Simulation summary

AlB2-type CrB2 (P6/mmm) (+0.75% shear strain between [1-100] and [11-20]) was studied in HSE, where its electronic density of states near the Fermi level (within about 0.2 eV) equals 0.172 states/eV per atom, its spin polarization P close to the Fermi level equals 6.75 %, its maximum site-projected spin moment equals 2.475 μB, its E(ε) − E(0) equals 0.391 meV per atom and its shearing stress equals 2.084 GPa. Experiment gives CrB2 (P6/mmm) an ordered moment of 0.5 μB (for Cr, in a cycloidal order, by neutron scattering, on a very thin sample). Within SCAN, L12 Pt3Ti (Pm-3m) is found to have an electronic density of states near the Fermi level (within about 0.2 eV) of 0.366 states/eV per atom and a mean carrier speed at the Fermi energy of 2.928 10⁵ m/s. tetragonal B2C2Y (I4/mcm) was studied in rev-vdW-DF2, where its electronic density of states near the Fermi level (within about 0.2 eV) equals 0.169 states/eV per atom. rhombohedral Nb-Mo-Ag-Al compound Nb3Mo3AgAl (R3) was studied in HSE, where its electronic density of states near the Fermi level (within about 0.2 eV) equals 0.729 states/eV per atom. Ti2PdN (P63/mmc) was studied in r²SCAN, where its electronic density of states near the Fermi level (within about 0.2 eV) equals 0.747 states/eV per atom. Within PBEsol+SOC, cubic BCLa2Rh6 (Fm-3m) (using the Sm2Rh6BC cell parameters) is found to have an electronic density of states near the Fermi level (within about 0.2 eV) of 0.505 states/eV per atom. rhombohedral SnIn2Te4 (tin indium telluride) (R-3m) was studied in DFT-LDA, where its electronic density of states near the Fermi level (within about 0.2 eV) equals 0.300 states/eV per atom. trigonal ordered CuS0.25Se0.25Te0.5 (P3m1) (+3% biaxial strain parallel to (10-10), zero out-of-plane strain) was studied in HSE, where its electronic density of states near the Fermi level (within about 0.2 eV) equals 0.560 states/eV per atom, its E(ε) − E(0) equals 13.88 meV per atom and its mean in-plane stress σ∥ (positive = tensile) equals 2.641 GPa. orthorhombic CSiSn (Imm2) (biaxial ε∥ = +1.2%, (001) plane) was studied in r²SCAN, where its electronic density of states near the Fermi level (within about 0.2 eV) equals 0.159 states/eV per atom, its E(ε) − E(0) equals 2.776 meV per atom and its mean in-plane stress σ∥ (positive = tensile) equals 2.099 GPa. Within rMS-RPBEl, orthorhombic C2Ge2Pb3Sn (Pmm2) (biaxial ε∥ = +1.6%, (001) plane) is found to have an electronic density of states near the Fermi level (within about 0.2 eV) of 0.280 states/eV per atom. Within r²SCAN+SOC, orthorhombic Ti-Mo-Al compound Ti2MoAl (Ama2) is found to have an electronic density of states near the Fermi level (within about 0.2 eV) of 1.290 states/eV per atom. Within DFT-LDA, hexagonal Mg-Rh compound MgRh5 (P-62m) is found to have an electronic density of states near the Fermi level (within about 0.2 eV) of 1.165 states/eV per atom. Within rVV10, orthorhombic Zr-Nb-Co compound Zr2NbCo2 (Immm) (biaxial ε∥ = +1.2%, (001) plane) is found to have an electronic density of states near the Fermi level (within about 0.2 eV) of 0.911 states/eV per atom. rhombohedral Sr-Pd-Cu compound Sr2PdCu (R3m) (biaxial ε∥ = -1%, (11-20) plane) was studied in r²SCAN+SOC, where its electronic density of states near the Fermi level (within about 0.2 eV) equals 0.648 states/eV per atom, its mean carrier speed at the Fermi energy equals 4.888 10⁵ m/s, its E(ε) − E(0) equals 0.934 meV per atom and its mean in-plane stress σ∥ (positive = tensile) equals -0.474 GPa. Mo2Si3C5 (R3m) (+2% biaxial strain in the (0001) plane) was studied in SOGGA, where its electronic density of states near the Fermi level (within about 0.2 eV) equals 0.337 states/eV per atom, its E(ε) − E(0) equals 11.74 meV per atom and its mean in-plane stress σ∥ (positive = tensile) equals 8.267 GPa. tetragonal AsLaPRh2 (I4mm) was studied in MS1, where its electronic density of states near the Fermi level (within about 0.2 eV) equals 0.622 states/eV per atom. Within r²SCAN+SOC, cubic V-Pt compound VPt (Pm-3m) is found to have an electronic density of states near the Fermi level (within about 0.2 eV) of 1.211 states/eV per atom, a maximum site-projected spin moment of 2.042 μB, a largest orbital moment magnitude on any atom of 0.057 μB and an E − E(Pmma) of 214.3 meV per atom. tetragonal Sc-Pd-Au compound Sc2PdAu3 (P4mm) was studied in HSE, where its electronic density of states near the Fermi level (within about 0.2 eV) equals 0.387 states/eV per atom. Within r²SCAN+SOC, hexagonal Ti-Cu compound TiCu2 (P6/mmm) is found to have an electronic density of states near the Fermi level (within about 0.2 eV) of 0.662 states/eV per atom. monoclinic Ir-Al compound IrAl3 (P2/c) was studied in HSE (remark: doubtful: differences from other cells or methods may come from unequal k-meshes, smearings or other settings), where its electronic density of states near the Fermi level (within about 0.2 eV) equals 0.233 states/eV per atom. trigonal SSe3TiW (P3m1) was studied in HSE06+D3(BJ), where its electronic density of states near the Fermi level (within about 0.2 eV) equals 0.159 states/eV per atom, its GH equals 39.98 GPa, its E_VRH equals 98.69 GPa, its C11 equals 194.6 GPa, its C12 equals 50.90 GPa and its C13 equals 14.29 GPa. Within GGA-PBEsol, tetragonal ordered Sn0.2Si0.8 (I-4m2) (using the GeSi4 cell parameters) is found to have an electronic density of states near the Fermi level (within about 0.2 eV) of 0.041 states/eV per atom. Within GGA-PBEsol, monoclinic La-Ag-In compound La2Ag3In (Cm) is found to have an electronic density of states near the Fermi level (within about 0.2 eV) of 0.716 states/eV per atom, a GH of 18.28 GPa, an E_VRH of 50.13 GPa, a directionally averaged bare plasma frequency of 2.883 eV, a (ρλ)_avg over directions of 22.73 10⁻¹⁶ Ω m² and a ν_VRH of 0.371. Within r²SCAN+SOC, HfTaRh6 (P4/mmm) is found to have an electronic density of states near the Fermi level (within about 0.2 eV) of 0.598 states/eV per atom. SrNi2As2 (I4/mmm) was studied in TPSS, where its electronic density of states near the Fermi level (within about 0.2 eV) equals 0.625 states/eV per atom. trigonal Ti-W-Al compound Ti3WAl2 (P-3m1) was studied in MS-PBEl, where its electronic density of states near the Fermi level (within about 0.2 eV) equals 0.379 states/eV per atom. tetragonal Ta-Ir-Co-Al compound TaIrCoAl (P4mm) was studied in GGA-PBEsol, where its electronic density of states near the Fermi level (within about 0.2 eV) equals 0.600 states/eV per atom, its mean carrier speed at the Fermi energy equals 4.602 10⁵ m/s, its GH equals 116.7 GPa, its E_VRH equals 301.6 GPa, its C11 equals 401.5 GPa and its C12 equals 147.2 GPa. orthorhombic Zr3NiO (zirconium nickel oxide) (Cmcm) (biaxial ε∥ = -0.75%, (010) plane) was studied in r²SCAN+rVV10, where its electronic density of states near the Fermi level (within about 0.2 eV) equals 0.656 states/eV per atom, its E(ε) − E(0) equals 1.671 meV per atom and its mean in-plane stress σ∥ (positive = tensile) equals -2.326 GPa. Within r²SCAN, hexagonal Zr-Ga compound ZrGa2 (P6/mmm) (+3% [0001]/[11-20] shear strain) is found to have an electronic density of states near the Fermi level (within about 0.2 eV) of 0.170 states/eV per atom, an E(ε) − E(0) of 4.174 meV per atom and a shearing stress of 2.521 GPa. Within MS1, PdAl (P213) (+1% biaxial strain in the (001) plane) is found to have an electronic density of states near the Fermi level (within about 0.2 eV) of 0.258 states/eV per atom, an E(ε) − E(0) of 2.451 meV per atom and a mean in-plane stress σ∥ (positive = tensile) of 2.774 GPa. RhCu2Al3 (P-3m1) was studied in GGA-PBEsol, where its electronic density of states near the Fermi level (within about 0.2 eV) equals 0.229 states/eV per atom, its GH equals 63.59 GPa, its E_VRH equals 168.3 GPa, its C11 equals 273.2 GPa, its C12 equals 121.7 GPa and its C13 equals 81.76 GPa. tetragonal Ti-Rh compound Ti2Rh (I4/mmm) (+1% biaxial strain parallel to (100), zero out-of-plane strain) was studied in SCAN+rVV10, where its electronic density of states near the Fermi level (within about 0.2 eV) equals 0.435 states/eV per atom, its mean carrier speed at the Fermi energy equals 4.212 10⁵ m/s, its E(ε) − E(0) equals 4.283 meV per atom and its mean in-plane stress σ∥ (positive = tensile) equals 4.159 GPa.